[GGA-PBEsol] Zr2GeSiO8 (space group I-4), under biaxial strain of -1% in the (001) plane: volume = 10.0 Å³/atom
[PBE+D3(BJ)] CdAuP3 (space group C2/m), biaxially strained by -3% in the (010) plane, cell otherwise fixed: density of states at the Fermi level = 0.226 states/eV per atom
[GGA-PBE] Cs2GeI6 (space group Fm-3m): volume = 42.2 Å³/atom
[GGA-PBEsol] HfPtSi (space group Pnma), under biaxial strain of +1% in the (001) plane: lattice constant a = 6.596 Å, lattice constant b = 3.905 Å, lattice constant c = 7.448 Å, density = 13.91 g/cm³, mean distance to the nearest neighbour = 2.549 Å, shortest distance from Pt to its first shell of neighbours = 2.461 Å; vs measured: HfPtSi (Pnma): a = 6.544, b = 3.88, c = 7.5 Å (X-ray diffraction, on the paper's own axes)
[optB88-vdW] TaMoCN (space group P3m1): volume = 10.8 Å³/atom
[GGA-PBE] HfGeN2 (space group C2/m) (remark: doubtful): hole mass (harmonic mean over directions) = 0.275 m_e
[LDA] WS2, two-dimensional (2D) nanosheet, uniaxially strained by +1.5% along a shortest lattice vector: theoretical band gap = 1.71 eV
[r²SCAN] Ba2AsVO6 (space group P4/mmm), using the Ba2SbVO6 cell parameters: density of states within about 0.2 eV of the Fermi level = 0.173 states/eV per atom, spin polarisation near the Fermi level = 54.51 %, largest spin moment on one atom = 0.430 μB